formula & symmetry & system & theory & remark & V/N [A^3/atom] & experiment \\
\hline
Al4SiS4 & Cc & - & r²SCAN & - & 21.0 & - \\
Cu2RhAl3 & P4/mmm & - & r²SCAN & - & 13.0 & - \\
CoCl3 & P-31m & - & rev-vdW-DF2 & - & 20.1 & - \\
HfFeBC & P4/nmm & (001) plane strained biaxially by +1.5% & PET-OMat-S (machine-learned potential) & not the ground state & 10.8 & - \\
Zr2TiS6 & P-31m & P-31m order with 33% unlike pairs & r2SCAN+rVV10 & - & 21.6 & - \\
C28H14Cl2N4 & P-1 & +2.25% biaxial strain in the (001) plane & r2SCAN+D3(BJ) & - & 10.9 & unstrained C28H14Cl2N4 (P-1): volume 11.19 Å³/atom (274 K, diffraction) \\
Pb3Nb2HfO9 & P-3m1 & - & GGA-PBEsol & - & 13.4 & - \\
zircon-type scandium vanadate & - & (110) plane strained biaxially by +1.5% & MACE-MPA-0 (machine-learned potential) & - & 12.4 & unstrained ScVO4 (I41/amd): volume 11.79 Å³/atom (296 K, diffraction) \\
ZrPd & P4/nmm & - & GGA-PBEsol & - & 18.1 & - \\
FeNi2Ga & P4/mmm & pressurized to 5 GPa & SevenNet-l3i5 (machine-learned potential) & - & 11.5 & - \\
FeGa2Al6 & P-62m & uud spin arrangement & BEEF-vdW & - & 15.8 & - \\
SiGe & P-6m2 & - & r²SCAN & - & 21.3 & - \\
Hf4Ru3Zn & P4/mmm & - & GGA-PBEsol & - & 16.7 & - \\
Rb2MoWCl12 & R-3m & (0001) plane strained biaxially by +1.5% & PET-OMat-S (machine-learned potential) & - & 31.6 & - \\
C16H12N2O8PtS4 & P-1 & - & HSE06+D3(BJ) & doubtful: the cell isn't fully relaxed & 11.3 & volume 11.49 Å³/atom (173 K, diffraction) \\
L10 TiIr & - & - & MACE-MPA-0 (machine-learned potential) & - & 14.9 & volume 14.74 Å³/atom (diffraction) \\